With r²SCAN+D4+SOC, we obtain for a neutral aluminum vacancy (V$_{\mathrm{Al}}$) (site 5 of 5) in monoclinic Al$_{5}$In$_{3}$P$_{6}$Sb$_{2}$ (Cm) (48-atom cell) a DOS within ~0.4 eV of E$_{F}$ of 0.184 states/eV per atom.

With DFT-PBEsol, we obtain for a neutral nitrogen vacancy (V$_{\mathrm{N}}$) (4-fold site) in orthorhombic Hf$_{2}$N$_{3}$Sr (Immm) (30-atom cell) a DOS within ~0.4 eV of E$_{F}$ of 0.300 states/eV per atom.

Calculations on titanium-site rhenium (Re$_{\mathrm{Ti}}$) in L21 AlCu$_{2}$Ti (1 in 8) with HSEsol yield a DOS within ~0.4 eV of E$_{F}$ of 0.354 states/eV per atom.

With DFT-r2SCAN, we obtain for platinum-site germanium (Ge$_{\mathrm{Pt}}$) in cubic AlPt$_{3}$ (1 in 24) a DOS within ~0.4 eV of E$_{F}$ of 0.402 states/eV per atom.

With optB88-vdW, we obtain for Bi substituting for Sn in Pt9ZnSn2 (P4/mmm) (1 in 8) a DOS within ~0.4 eV of E$_{F}$ of 0.514 states/eV per atom.

Calculations on NbCuAl2 (P4/mmm) with DFT (LDA) yield a DOS within ~0.4 eV of E$_{F}$ of 0.290 states/eV per atom.

With DFT-PBEsol, we obtain for tetragonal Ca$_{2}$Pd$_{9}$Zr (P4/mmm) a DOS within ~0.4 eV of E$_{F}$ of 0.690 states/eV per atom.

With r²SCAN+rVV10, we obtain for CuAl2-type FeGe$_{2}$ a DOS within ~0.4 eV of E$_{F}$ of 0.403 states/eV per atom, a near-E$_{F}$ spin polarization of -5.56 % and a maximum local spin moment of 1.844 Bohr magnetons. Experimentally, it has an ordered moment of 1.2 μB (tetragonal Al2Cu type, for Fe).

With DFT-HSE06, we obtain for a neutral manganese-on-cobalt antisite (Mn$_{\mathrm{Co}}$) in orthorhombic B$_{2}$CoMn (Pmc2$_{1}$) (32-atom cell) a DOS within ~0.4 eV of E$_{F}$ of 0.206 states/eV per atom, a near-E$_{F}$ spin polarization of 3.09 %, a net spin magnetic moment per cell of 35.46 Bohr magnetons and a maximum local spin moment of 3.139 Bohr magnetons.

With DFT-r2SCAN, we obtain for a neutral palladium vacancy (V$_{\mathrm{Pd}}$) (site 1 of 4) in monoclinic AuCa$_{3}$Pd$_{8}$ (Cm) (36-atom cell) a DOS within ~0.4 eV of E$_{F}$ of 0.543 states/eV per atom.

With DFT-PBEsol, we obtain for germanium-site aluminum (Al$_{\mathrm{Ge}}$) (site 2 of 5) in trigonal Ge$_{5}$SiSn$_{6}$ (P3m1) (1 in 15) a DOS within ~0.4 eV of E$_{F}$ of 0.148 states/eV per atom.

Calculations on Ti6AuGa5 (Immm) with HISS yield a DOS within ~0.4 eV of E$_{F}$ of 0.515 states/eV per atom.

With DFT-PBEsol, we obtain for Zn substituting for Mg in Sr2Mg2SiGe (P4mm) (1 in 8) a DOS within ~0.4 eV of E$_{F}$ of 0.186 states/eV per atom.

Calculations on orthorhombic LaTiO3 (Pnma) with r²SCAN+SOC yield a DOS within ~0.4 eV of E$_{F}$ of 0.457 states/eV per atom.

Calculations on a neutral native iridium interstitial (Ir$_{\mathrm{i}}$) in tetragonal AsIr$_{4}$La$_{2}$P$_{3}$ (P$\bar{4}$m2) (30-atom cell) with DFT-PBEsol yield a DOS within ~0.4 eV of E$_{F}$ of 0.418 states/eV per atom.

With rev-vdW-DF2, we obtain for palladium-site tungsten (W$_{\mathrm{Pd}}$) in CdI2-type PdTe$_{2}$ (1 in 9) (remark: doubtful: a missing or small moment may come from starting with too little spin, or none) a DOS within ~0.4 eV of E$_{F}$ of 0.574 states/eV per atom.

Calculations on a neutral tantalum vacancy (V$_{\mathrm{Ta}}$) in rhombohedral C$_{3}$Nb$_{5}$Ta (R3) (36-atom cell) with HISS yield a DOS within ~0.4 eV of E$_{F}$ of 0.325 states/eV per atom.

Calculations on Pd2InSb (P21/c) with vdW-DF3-opt1 yield a DOS within ~0.4 eV of E$_{F}$ of 0.307 states/eV per atom.

With DFT-PBEsol, we obtain for orthorhombic AuCu$_{2}$Ni$_{2}$Zr (Imm2) (remark: doubtful: the average over energy may be far from the value at the Fermi level itself, and can even change the other way) a DOS within ~0.4 eV of E$_{F}$ of 0.556 states/eV per atom.

Calculations on monoclinic Nb$_{8}$TaTi$_{2}$ (C2/m) with DFT-r2SCAN yield a DOS within ~0.4 eV of E$_{F}$ of 1.417 states/eV per atom.

With DFT-r2SCAN, we obtain for a neutral Sc-on-Cr antisite in ScWCr4 (F-43m) (24-atom cell) a DOS within ~0.4 eV of E$_{F}$ of 0.570 states/eV per atom.

With DFT-r2SCAN, we obtain for H substituting for O in Sc3SnO (Pm-3m) (1 in 8) a DOS within ~0.4 eV of E$_{F}$ of 0.851 states/eV per atom.

Calculations on a neutral palladium-on-sulfur antisite (Pd$_{\mathrm{S}}$) in cubic BiPdS (P2$_{1}$3) (24-atom cell) with rMS-RPBEl yield a DOS within ~0.4 eV of E$_{F}$ of 0.402 states/eV per atom.

With DFT-PBEsol, we obtain for monoclinic C$_{4}$Ta$_{2}$WZr (C2/m) a DOS within ~0.4 eV of E$_{F}$ of 0.354 states/eV per atom, a G$_{H}$ of 211.2 GPa, a Young's modulus (Voigt–Reuss–Hill average) of 520.8 GPa, a Voigt-Reuss-Hill Poisson ratio ν$_{VRH}$ of 0.233, a polycrystalline longitudinal sound velocity of 6.885 km s⁻¹ and a polycrystalline transverse sound velocity of 4.062 km s⁻¹.